BaAg$_2$TiSe$_4$ (space group I222) / GGA-PBEsol / a-axis lattice constant 6.614 Å / b-axis length 7.488 Å / cell parameter along the c axis 8.386 Å / density 5.731 g cm⁻³ / average nearest-neighbor distance 2.554 Å / shortest Se nearest-neighbour distance 2.400 Å
Co$_3$Ni$_2$Si$_{10}$ (space group C2/m), uniaxially strained by +1.5% along [010] / GGA-PBE / a-axis lattice constant 12.59 Å / b-axis length 3.857 Å / cell parameter along the c axis 9.278 Å / density 4.888 g cm⁻³ / average nearest-neighbor distance 2.312 Å / shortest Ni nearest-neighbour distance 2.331 Å
TiNbCN (space group P4/mmm) / r²SCAN / a-axis lattice constant 3.098 Å / cell parameter along the c axis 4.361 Å / density 6.618 g cm⁻³ / average nearest-neighbor distance 2.181 Å
InAgO (space group P-42m) / GGA-PBE / a-axis lattice constant 5.236 Å / cell parameter along the c axis 9.220 Å / density 6.271 g cm⁻³ / average nearest-neighbor distance 2.168 Å
cubic Mo$_4$GaSe$_8$ / GGA-PBE / a-axis lattice constant 10.29 Å / density 6.621 g cm⁻³ / average nearest-neighbor distance 2.465 Å [observed: a = 10.161 Å (100 K, diffraction)]
YSiGeNbO$_8$ (space group I-4m2) / DFT-LDA / a-axis lattice constant 6.663 Å / cell parameter along the c axis 6.024 Å / density 5.098 g cm⁻³ / average nearest-neighbor distance 1.752 Å
NiO, sheet / DFT-LDA / a-axis lattice constant 3.638 Å / average nearest-neighbor distance 1.850 Å / thickness d from the bottommost to the topmost atom 0.672 Å
Pb$_5$Si$_6$ (space group C2/c), under 6 GPa / GGA-PBEsol / a-axis lattice constant 8.995 Å / b-axis length 8.752 Å / cell parameter along the c axis 12.06 Å / density 8.502 g cm⁻³ / average nearest-neighbor distance 2.591 Å / average Pb-site bond length (first coordination sphere) 3.016 Å
EuNi$_4$P$_2$ (space group P4$_2$/mnm) / PBE+U / a-axis lattice constant 7.274 Å / cell parameter along the c axis 3.561 Å
Ti$_2$P$_2$As$_3$I$_3$ (space group Cm), uniaxially strained by -1.5% along [010] / PBE+D3(BJ) / a-axis lattice constant 6.908 Å / b-axis length 10.94 Å / cell parameter along the c axis 6.753 Å / density 5.242 g cm⁻³ / average nearest-neighbor distance 2.442 Å / shortest As nearest-neighbour distance 2.247 Å
TiMo$_2$CrB$_4$ (space group Amm2), (100) biaxial strain, ε = -2% / GGA-PBE / a-axis lattice constant 6.147 Å / b-axis length 3.056 Å / cell parameter along the c axis 8.165 Å / density 7.253 g cm⁻³ / average nearest-neighbor distance 2.041 Å / shortest Mo nearest-neighbour distance 2.270 Å
ScAlO$_3$ (space group R3c), (0001) biaxial strain, ε = +1.6% / GGA-PBEsol / a-axis lattice constant 5.148 Å / cell parameter along the c axis 13.01 Å / density 4.003 g cm⁻³ / average nearest-neighbor distance 1.931 Å / shortest O nearest-neighbour distance 1.895 Å / longest O–neighbour distance in the first coordination sphere 2.202 Å [observed: unstrained ScAlO3 (perovskite, Pnma): density 4.28 g/cm³]
Zr7P4O8 (space group P-1) / r²SCAN / a-axis lattice constant 6.482 Å / b-axis length 6.739 Å / cell parameter along the c axis 7.793 Å / density 4.818 g cm⁻³ / average nearest-neighbor distance 2.202 Å / shortest P nearest-neighbour distance 2.554 Å
CoNiGeSi (space group P21/m), -1.5% biaxial strain in the (001) plane / GGA-PBEsol / a-axis lattice constant 5.113 Å / b-axis length 3.189 Å / cell parameter along the c axis 5.944 Å / density 7.481 g cm⁻³ / average nearest-neighbor distance 2.270 Å / shortest Ge nearest-neighbour distance 2.328 Å
paraelectric LiNbO$_3$, under 8 GPa / GGA-PBEsol / a-axis lattice constant 5.105 Å / cell parameter along the c axis 13.42 Å / density 4.863 g cm⁻³ / average nearest-neighbor distance 1.913 Å / shortest Li nearest-neighbour distance 1.901 Å / longest Li–neighbour distance in the first coordination sphere 1.901 Å [observed: LiNbO3 (R-3c) at ambient pressure: a = 5.138, c = 13.499 Å (diffraction); LiNbO3 (R3c) at ambient pressure: density 4.647 g/cm³ (single crystal, congruent composition, Li/Nb = 0.944)]
Si$_7$C$_6$Ge (space group Cm), under 8 GPa / r²SCAN / a-axis lattice constant 10.91 Å / b-axis length 3.036 Å / cell parameter along the c axis 9.722 Å / density 3.546 g cm⁻³ / average nearest-neighbor distance 1.821 Å / shortest Si nearest-neighbour distance 1.819 Å
ScGaB$_2$N$_4$ (space group P-42m), uniaxially strained by +1.6% along [110] / GGA-PBEsol / a-axis lattice constant 4.028 Å / cell parameter along the c axis 4.434 Å / density 4.441 g cm⁻³ / average nearest-neighbor distance 1.731 Å / shortest N nearest-neighbour distance 1.640 Å / longest N–neighbour distance in the first coordination sphere 1.665 Å
CoNi$_3$Si$_4$ (space group R3) / GGA-PBEsol / a-axis lattice constant 6.290 Å / cell parameter along the c axis 7.648 Å / density 6.602 g cm⁻³ / average nearest-neighbor distance 2.329 Å
V$_2$Al$_5$ (space group P4/mbm) / GGA-PBEsol / a-axis lattice constant 8.952 Å / cell parameter along the c axis 2.693 Å / density 3.643 g cm⁻³ / average nearest-neighbor distance 2.662 Å / shortest Al nearest-neighbour distance 2.641 Å / longest Al–neighbour distance in the first coordination sphere 2.925 Å
ZnS (space group P6$_3$mc), under 12 GPa / GGA-PBEsol / a-axis lattice constant 3.637 Å / cell parameter along the c axis 11.95 Å / density 4.731 g cm⁻³ / average nearest-neighbor distance 2.230 Å [observed: ZnS (4H, P63mc) at ambient pressure: a = 3.82, c = 12.48 Å; ZnS (wurtzite, P63mc) at ambient pressure: density 4.03 g/cm³]
Ti$_3$Nb$_2$VN$_6$ (space group Amm2), (001) biaxial strain, ε = -1.5% / r²SCAN / a-axis lattice constant 5.200 Å / b-axis length 2.879 Å / cell parameter along the c axis 15.30 Å / density 6.730 g cm⁻³ / average nearest-neighbor distance 2.107 Å / shortest V nearest-neighbour distance 2.081 Å
Ge$_2$Sc$_2$Te$_5$ (space group R3m), under 0.5 GPa / rev-vdW-DF2 / a-axis lattice constant 4.070 Å / cell parameter along the c axis 53.35 Å / density 5.683 g cm⁻³ / average nearest-neighbor distance 2.837 Å / shortest Te nearest-neighbour distance 2.780 Å / longest Te–neighbour distance in the first coordination sphere 3.011 Å
Cu2AlGaO4 (space group Imm2), +1% biaxial strain in the (001) plane / r²SCAN / a-axis lattice constant 2.935 Å / b-axis length 23.00 Å / cell parameter along the c axis 5.017 Å / density 5.643 g cm⁻³ / average nearest-neighbor distance 1.895 Å / shortest Cu nearest-neighbour distance 1.875 Å
Sn$_3$Si$_2$GeO$_{12}$ (space group P2), under 2.5 GPa / GGA-PBE / a-axis lattice constant 5.848 Å / b-axis length 5.149 Å / cell parameter along the c axis 8.372 Å / density 4.491 g cm⁻³ / average nearest-neighbor distance 1.749 Å